Calculated properties

Crystal & Symmetry & System & Method & Remark & Result & measured \\
\hline
LaPtGeSi & Cmcm & - & PET-OMat-S (machine-learned potential) & - & bulk modulus K 102 GPa & - \\
TiCr5Al2 & P-4m2 & - & PET-OMat-S (machine-learned potential) & - & frequency of the lowest Γ-point optical mode (negative values denote imaginary frequencies) 142.2 cm-1 & - \\
Ge$_4$SiC & P3m1 & under 10 GPa & GAM & - & average volume per atom 17.6 Å³ per atom & - \\
WMo$_2$CrC$_4$ & Imm2 & Imm2 chemical order, 67% hetero-pairs & MACE-MPA-0 (machine-learned potential) & - & polycrystalline transverse sound velocity 4.141 km/s; elastic Debye temperature θ$_D$ 641.3 K & - \\
ZnGeH6 & R-3 & - & MN12-SX & - & calculated energy band gap 0.00 eV & - \\
MoW$_3$S$_8$ & Imm2 & -1% [100] uniaxial strain & LDA & - & calculated energy band gap 0.92 eV & Mo0.25W0.75S2 (alloy, P63/mmc): band gap = 2.27 eV (1 layer, 300 K, scanning tunnelling spectroscopy) \\
SrIn$_3$ & Pm$\bar{3}$m & - & PET-MAD-S 1.6 (machine-learned potential) & - & formation enthalpy -0.39 eV atom⁻¹ & - \\
Zr$_2$CrMnFe$_2$ & Cmcm & - & WC & doubtful & magnetic moment 0.47 μB per atom & - \\